| formula | space group | case | theory | remark | result | experimental value |
|---|---|---|---|---|---|---|
| Fe5Pt4Ni4 | #87 | - | EAM (force field) | - | lowest optical phonon frequency at Γ (imaginary shown as negative) 53.29 cm⁻¹ | - |
| Ba2CoKN | #123 | - | HSE | - | calculated band gap 0.00 eV | - |
| BaSrCa2Zn4Sn4 | #12 | - | r²SCAN | - | calculated band gap 0.00 eV | - |
| uranium monoarsenide | #221 | - | DFT-LDA | - | elastic stiffness coefficient c12 88.25 GPa; elastic stiffness coefficient c44 27.03 GPa; maximum spin magnetic moment on a single atom 1.948 Bohr magnetons; Poisson's ratio (Voigt–Reuss–Hill average) 0.372; aggregate compressional wave velocity V_P 3.511 km s⁻¹; shear sound speed (polycrystalline) 1.584 km s⁻¹ | UAs (Fm-3m): ordered moment = 2.2 μB (for U) |
| C7Si5 | #6 | - | MS-PBEl | - | mean atomic volume 9.4 Å3/atom | - |
| Ga4AlAs5 | #82 | (001) plane strained biaxially by +1.5% | GFN1-xTB (tight binding) | without LO-TO splitting | ω_max(Γ) 309 cm⁻¹ | - |
| Cd3Zn2S5 | #119 | - | r²SCAN | - | mean atomic volume 22.9 Å3/atom | - |
| Ru5Pt2Si2Ge2 | #156 | P = 20 GPa | r²SCAN | - | (V − V_0)/V_0 -8.593 % | - |
| La2GeBr2 | #164 | - | PET-OMAD-S+D3(BJ) (machine-learned potential) | doubtful: it relaxed to a cell whose proportions differ from the given one's by over 8% | ΔH_f -1.53 eV per atom | - |
| MnCoP2 | P4/mmm | at 6 GPa | r²SCAN | - | Debye temperature Θ_D from the average sound velocity 570.1 K | - |
| gamma-cuprous chloride | - | - | GGA-PBEsol | - | bulk modulus B_0 63 GPa | bulk modulus = 39.8 GPa (from measured elastic constants) |
| K5AuAs2 | R-3m | - | MN15-L | - | calculated band gap 1.07 eV | - |
| AuNbN2 | #166 | - | GGA-PBEsol | - | bulk modulus B_0 215 GPa | - |
| Nb3B4 | #71 | (100) plane strained biaxially by +2% | HSE12s | - | calculated band gap 0.00 eV | unstrained Nb3B4 (Immm): band gap = 0 eV (metallic, no gap) |
| Zn3HgS3Se | #38 | - | r²SCAN | - | mean atomic volume 21.8 Å3/atom | - |
| CsTmS2 | #166 | (0001) plane strained biaxially by +2% | GGA-PBEsol | - | mean atomic volume 28.4 Å3/atom | - |